First-principles data

Fe₆Co (R3̄m), at 1.5 gigapascals / PBEsol+DMFT / calculated VBM–CBM gap 0.0 eV
Ga₃AlN₃P (R3m) / HSE06 / calculated VBM–CBM gap 0.9 eV
Ni₂Ag₂In₅Bi (P3m1), +3% (0001) biaxial strain / optB88-vdW / calculated VBM–CBM gap 0.0 eV
VPt2Al4 (R-3m) / HISS (remark: not the ground state) / calculated VBM–CBM gap 0.0 eV
ordered TaW₀.₅Mo₀.₅N₂ (P3m1), at 8 gigapascals / LDA (VWN) / calculated VBM–CBM gap 0.0 eV
Ru₂Ir₉Co (P4/mmm) / MS1 / calculated VBM–CBM gap 0.0 eV
Lu₃NbO₇ (Pnma), lattice fixed to that of La₃NbO₇ / HSE06 / calculated VBM–CBM gap 4.4 eV; vs experiment: unstrained Lu3NbO7 (alloy, Fm-3m): band gap = 3.8 eV (absorption edge in optical transmission)
Sc₂Y₂GaN₅ (R3̄m) / evGW0@r2SCAN / calculated VBM–CBM gap 1.0 eV
InGaZnO₄ (R3m), +1% (101̄0) biaxial strain / r2SCAN / calculated VBM–CBM gap 1.6 eV; vs experiment: unstrained InGaZnO4 (R-3m): band gap = 3.27 eV (powder, optical gap)
Rh2Sn3Pb (Fmm2) / HSE06 / calculated VBM–CBM gap 0.0 eV
Co₅Al (P6̄2m) / PBEsol+SOC / calculated VBM–CBM gap 0.0 eV
MnW₃Co₈ (P4̄m2), lattice fixed to that of NbW₃Co₈ / HSE12 / calculated VBM–CBM gap 0.0 eV
ordered GaP₀.₂As₀.₈ (Imm2), -1.5% (001) biaxial strain / HSE06@PBE / calculated VBM–CBM gap 1.6 eV; vs experiment: unstrained GaP0.2As0.8 (alloy, F-43m): band gap = 1.65 eV (300 K, direct, electroreflectance)
CoNi₄ (I4/mmm) / HSE06 / calculated VBM–CBM gap 0.0 eV
B6As5Sb (Pm), -3% biaxial strain in the (100) plane, other dimensions held / HSE06 / calculated VBM–CBM gap 1.2 eV
Cd₃SbBr₃ (Pm) / HSE06 / calculated VBM–CBM gap 1.4 eV
HgGaCl₄ (P1̄) / LDA / calculated VBM–CBM gap 2.6 eV
Hf₂NbSe₂Te₄ (P3m1), +4.5% (0001) biaxial strain / rev-vdW-DF2 / calculated VBM–CBM gap 0.0 eV
CMn₂ (C2/m), up-up-down-down spin configuration / HSE06 / calculated VBM–CBM gap 0.0 eV
Hf₃Si₃N₈ (C2) / HSE06@PBE / calculated VBM–CBM gap 3.1 eV
ordered AgGe₀.₅Si₀.₅Te₂ (Fmm2) / HSE12s / calculated VBM–CBM gap 0.5 eV
MnCo₂Pt₅ (Cmmm) / WC / calculated VBM–CBM gap 0.0 eV
As₄GeS₈ (F4̄3m), at 4.5 gigapascals / PBEsol (remark: doubtful: two programs disagree under PBEsol) / calculated VBM–CBM gap 0.5 eV
TaMoRh2 (P4/mmm), at 7.5 GPa / r2SCAN / calculated VBM–CBM gap 0.0 eV